delafossite SmCuO2: theory against experiment

Lattice constant a: experiment: 3.663 Å (powder XRD); 3.66 Å (diffraction) | calculated: PBEsol 3.638 Å
Volume: experiment: 16.51 Å³/atom (diffraction) | calculated: PBEsol 16.06 Å³/atom; r²SCAN+U 16.52 Å³/atom; N12 16.37 Å³/atom; r²SCAN+rVV10 16.38 Å³/atom; HSE06 16.53 Å³/atom; r²SCAN+U+rVV10 16.36 Å³/atom; MACE-MPA-0 (machine-learned potential) 16.83 Å³/atom; r2SCAN 16.47 Å³/atom
Lattice constant c: experiment: 17.078 Å (delafossite) | calculated: PBEsol 16.81 Å